We ran WC on Ti3Pt2Au (P4/mmm) (on the lattice of Sc3Pt2Au) and found that its calculated E$_{gap}$ is 0.00 eV.
When WSSe (P-6m2) (sheared by +3.6% between the [1-100] and [0001] axes) is calculated with r2SCAN+D3(BJ), the calculated E$_{gap}$ is 0.82 eV. In experiments on WSSe (P3m1), the optical gap is 1.89 eV (film, 1 layer, 4 K, reflectance contrast and photoluminescence).
When PtAgCuAl$_3$ (Pmm2) is calculated with DFT (PBEsol), the calculated E$_{gap}$ is 0.00 eV.
We ran HISS on Cu$_6$MgAl (P-6m2) and found that its calculated E$_{gap}$ is 0.00 eV.
When PbSn$_4$SeTe$_4$ (I4mm) is calculated with r2SCAN+rVV10 (remark: doubtful: the gap is so narrow that the bands may be crossed or inverted), the calculated E$_{gap}$ is 0.11 eV.
We ran hybrid DFT (HSE06) on Ba$_3$Sc$_2$S$_6$ (I4/mmm) (with the lattice vectors of Ba$_3$Lu$_2$S$_6$) and found that its calculated E$_{gap}$ is 2.18 eV.
We ran ωB97X on ZnSiPAs (I2$_1$2$_1$2$_1$) and found that its calculated E$_{gap}$ is 6.18 eV.
When C$_4$N$_6$ (Cmce) (P = 6 GPa) is calculated with HSE06+D3(BJ), the calculated E$_{gap}$ is 2.66 eV.
We ran M06-SX on Zn$_4$Sb$_2$IBr (I-4) and found that its calculated E$_{gap}$ is 1.93 eV.
When ZrCu2Pb2 (I4/mmm) (on the lattice of ZrCu2Ge2) is calculated with hybrid DFT (HSE06), the calculated E$_{gap}$ is 0.00 eV.
We ran HSEsol+SOC on MgPtCu$_4$ (F-43m) and found that its calculated E$_{gap}$ is 0.00 eV.
We ran OFR2 on LaPdGe$_2$Si (I4mm) (-1% equibiaxial strain in (100)) and found that its calculated E$_{gap}$ is 0.00 eV.